Computed values

A (101) slab of Y<sub>5</sub>AuCu<sub>4</sub> (P4/mmm, tetragonal) (10.2 Å slab) was studied in N12 (remark: doubtful: it includes the strain energy of another functional's geometry), where its surface energy equals 1.43 J/m².
Within HISS, a (0001) slab of YLuO<sub>3</sub> (R-3, rhombohedral) (19.8 Å slab) (remark: doubtful: it includes the strain energy of another functional's geometry) is found to have a surface energy of 1.63 J/m².
Within TM, the (101) surface of Ta2Sn (I4/mmm) (9.8 Å film) is found to have a work function of 3.44 eV.
Hg<sub>2</sub>Zn<sub>4</sub>SeTe<sub>5</sub> (P3m1, trigonal) was studied in revM06, where its computed widest gap near the Fermi level equals 2.199 eV and its computed gap between filled and empty levels equals 2.199 eV.
A 2D form of Ga<sub>4</sub>Se<sub>3</sub>S (C2/m, monoclinic) (1L nanosheet) was studied in HISS+SOC, where its computed smallest direct gap equals 3.344 eV and its hole mass (harmonic mean over directions) equals 3.612 m_e.
A (110) slab of TaPd<sub>5</sub>Al<sub>4</sub> (P4/mmm, tetragonal) (6.3 Å slab) was studied in HSE06, where its computed band gap equals 0.00 eV.
Within PBEsol, a (010) slab of Hg<sub>2</sub>ZnTe<sub>3</sub> (Cc, monoclinic) (6.8 Å slab) is found to have a surface energy of 0.26 J/m².
body-centered cubic niobium metal was studied in r²SCAN-L, where its volume equals 18.1 Å³ per atom. In the lab, it shows a volume of 18.56 Å³/atom (diffraction).
Ga<sub>6</sub>PAs<sub>5</sub> (P-4m2, tetragonal) was studied in PBEsol, where its lattice constant a equals 3.978 Å and its lattice constant c equals 16.85 Å.
Within PET-OMat-S (machine-learned potential), a neutral aluminum vacancy (V<sub>Al</sub>) (next to 4 Sb) in Ga<sub>2</sub>Al<sub>3</sub>As<sub>3</sub>Sb<sub>2</sub> (Imm2, orthorhombic) (30-atom cell, μ<sub>i</sub> = μ<sub>i</sub>(pure element)) is found to have a formation energy of 1.94 eV.
A (110) slab of In<sub>2</sub>PSb (I-42d, tetragonal) (6.6 Å slab) was studied in HSE06, where its ionization potential equals 5.20 eV.
A (010)-oriented slab of Ru<sub>2</sub>PtGa<sub>3</sub> (thickness ≈ 13 Å, indexed as {110} in the underlying cubic cell, Cu substituted for the outermost Ru) was studied in r2SCAN, where its work function equals 4.87 eV.